Computed values

- TlCuW₂O₈ (space group P2, no. 3): HSE06 hybrid DFT computed band gap 0.7 eV
- KNbCl6 (space group P21): HSE06 hybrid DFT computed band gap 3.3 eV
- RhAsS (space group P2₁3, no. 198): r2SCAN meta-GGA computed band gap 1.4 eV; vs experiment: RhAsS (phase not stated): band gap 1.2 eV
- magnesium bromate (Mg(BrO₃)₂) (space group P2₁, no. 4): HSE06 hybrid DFT computed band gap 6.0 eV
- half-Heusler LiMgBi (space group F-43m): HSE06 with spin-orbit coupling computed band gap 0.5 eV; vs experiment: band gap 0.4 eV (antifluorite type)
- Na₂AgAs (space group Cmcm, no. 63): DD-RSH-CAM with spin-orbit coupling computed band gap 1.5 eV
- NaHSe (space group Cc): HSE06 hybrid DFT computed band gap 3.7 eV
- ErCuS₂ (space group P3m1, no. 156): HSE06 hybrid DFT (remark: 4f levels left out) computed band gap 2.3 eV
- Ba2AcBiO6 (space group R-3): HSE06 hybrid DFT computed band gap 3.6 eV
- magnesium tin nitride (MgSnN₂) (space group Pmc2₁, no. 26): r2SCAN meta-GGA computed band gap 1.4 eV; vs experiment: MgSnN2 (alloy, Fm-3m): band gap 2.3 eV
- Ba₂AuN (space group P6₃/mmc, no. 194): HSE06 hybrid DFT computed band gap 1.1 eV
- K₆Co₄O₁₁ (space group C2/m, no. 12): HSE06 hybrid DFT computed band gap 3.0 eV